Computed values

Crystal  Symmetry  Case  observed  Method  Remark  Calculated band gap Eg [eV]
CuSmBaS3  Cmcm  -  -  HSE06  4f levels left out  2.00
NdOI  P4/nmm  -  -  PBE  4f levels left out  3.68
CaO2  C2/c  -  -  DD-r²SCANH  -  7.16
CoFe3P2  Pmc21  -  -  PBE  -  0.00
Mg3B2O6  Pnnm  -  -  PBE0  -  8.01
ZnLu3P3S  R3m  -  -  HSE06  -  0.21
ThPt2Se4  I41/a  -  -  r²SCAN+rVV10  -  0.99
In2CdSeS3  Imm2  -  -  HSE06  -  1.77
zinc-blende MgTe  -  -  band gap = 3.6 eV  HSEsol  -  3.25
AgRbF5  P21  -  -  r2SCAN  -  1.00
Lu2O5S  Cc  -  -  HSE06  -  6.46
Cu2CaF9  P321  -  -  r2SCAN  -  0.25
NiTa5Si2  I4/mcm  -  -  r2SCAN  -  0.00
ZrSc2Cl4  Cm  -  -  HSE06  -  0.88
Rb2Ag2SiTe4  Ccce  -  -  HSE06  -  1.88
RaP2F12  P-1  start: r²SCAN  -  GW (G0W0 from r²SCAN)  -  13.11